Computed values

With DFT (PBEsol), we obtain for Mn$_{3}$TeO$_{6}$ (manganese orthotellurate) (R3) a cell volume per atom of 11.4 Å3/atom. Experiment gives Mn3TeO6 (R-3) a volume of 12.11 Å³/atom (293 K, diffraction).
Calculations on PbHgSeTe (R3m) (at p = 1.5 GPa) with rSCAN yield a cell volume per atom of 28.2 Å3/atom.
Calculations on InGaAlN$_{3}$ (Cm) with PET-OMat-S (machine-learned potential) yield a cell volume per atom of 12.7 Å3/atom.
With PET-OMAD-S (machine-learned potential), we obtain for YGaAl$_{2}$N$_{4}$ (P$\bar{4}$2m) (+0.5% uniaxial deformation along [001]) a cell volume per atom of 12.4 Å3/atom.